Computed values

r2SCAN-L run on TiLaN2 (R-3m) finished: volume per atom = 13 A^3/atom
PET-MAD-S 1.6 (machine-learned potential) run on AlGaPSb (Pmm2) finished: formation energy per atom = -0.4 eV/atom
PET-OMat-S (machine-learned potential) run on BAlNAs (R3m) finished: lowest zone-center optical phonon frequency (negative if imaginary) = 26.60 cm⁻¹
HSE06+D3(BJ) run on CN6O (Pnma) (remark: without LO-TO splitting) finished: highest optical phonon frequency at Γ = 2355 cm⁻¹
PBEsol run on SrY2O4 (strontium yttrium oxide) (Fd-3m) finished: directional harmonic mean hole mass ⟨1/mh*⟩⁻¹ = 1.479 m_0, modulus of rigidity (Hill average) = 41.10 GPa, E_VRH = 110.3 GPa, C11 = 150.6 GPa, C12 = 99.55 GPa [expt.: SrY2O4 (CaFe2O4 type, orthorhombic, Pnma): Young's modulus 162 GPa (ceramic, 298 K, about 99% dense, ultrasonic pulse-echo); SrY2O4 (Pnma): shear modulus 64 GPa (polycrystal, 99% dense, ultrasonic pulse-echo)]
PBEsol run on SnMgAg (I4mm) finished: modulus of rigidity (Hill average) = 11.54 GPa, E_VRH = 32.59 GPa, C11 = 91.08 GPa, C12 = 34.63 GPa, C13 = 55.95 GPa, C33 = 81.36 GPa
HISS run on Cu8Ru (I4/mmm), at 3 GPa finished: D(E) averaged from about 0.2 eV below to about 0.2 eV above EF = 0.269 states/eV per atom
LAK run on W4TiZr (F-43m) finished: D(E) averaged from about 0.2 eV below to about 0.2 eV above EF = 0.365 states/eV per atom
r²SCAN run on Al2CuPtTi2 (P-6m2) finished: unit cell dimension a = 4.346 angstrom, c-axis lattice parameter = 5.482 angstrom, ρ_calc = 7.561 g/cm3, nearest-neighbor distance averaged over all atoms = 2.583 angstrom
AM05 run on ZnPb4S4Se (R3m) finished: directional harmonic mean hole mass ⟨1/mh*⟩⁻¹ = 0.770 m_0
rev-vdW-DF2 run on Hf2PdAg (P4/mmm) finished: lowest zone-center optical phonon frequency (negative if imaginary) = 61.68 cm⁻¹
rev-vdW-DF2 run on SbSBr (antimony sulfobromide) (P3m1) finished: lowest zone-center optical phonon frequency (negative if imaginary) = 77.57 cm⁻¹, κl,avg (300 K) = 2.030 W/mK, in-plane (⊥ c) lattice thermal conductivity at room temperature = 2.640 W/mK, lattice thermal conductivity κL along c at room temperature = 0.810 W/mK, directionally averaged lattice thermal conductivity at room temperature without isotope scattering = 2.036 W/mK